r2SCAN predicts that the (110) face of beta-cristobalite-type GeO2 (No. 122) (9.0 Å film) has a theoretical minimum direct band gap of 2.863 eV. As measured, bulk GeO2 (rutile, P42/mnm) has a band gap of 4.68 eV (10 K, optical absorption).
PBEsol predicts that a neutral missing O atom (3-fold site) in MgCoCuO4 (No. 74) (28-atom cell) (remark: doubtful: the moment doesn't fit the electron count, so bands are partly filled on this k-mesh) has a density of states N(E) averaged over approximately EF ± 0.4 eV of 0.585 states/eV per atom, a spin polarisation near the Fermi level of -18.75 %, a net magnetic moment of the simulation cell (spin only) of 5.438 Bohr magnetons and a maximum site-projected spin moment of 0.706 Bohr magnetons.
r2SCAN predicts that the (11-20) face of Sc2TeSe (No. 194) (3.9 Å film) has a workfunction of 3.77 eV.
BEEF-vdW predicts that the (010) face of PbSn5Se6 (No. 12) (12.7 Å film) has a CBM depth below vacuum of 4.09 eV.
r2SCAN predicts that neutral antisite La on the In sublattice in MgLaZn2In (No. 119) (25-atom cell) has a density of states N(E) averaged over approximately EF ± 0.4 eV of 0.487 states/eV per atom.
PBEsol predicts that a P-for-B substitution in Fe7B3 (No. 186) (1 in 12) has a substitution energy E_sub of -0.14 eV.
r2SCAN predicts that BaPt2InSn (P21/m) has a minimum interatomic distance of 2.700 Å.
r2SCAN gives Y4PtAu3 (No. 25) a unit-cell edge length a of 3.763 Å, a unit-cell edge length b of 4.617 Å and a c-axis length of 10.77 Å.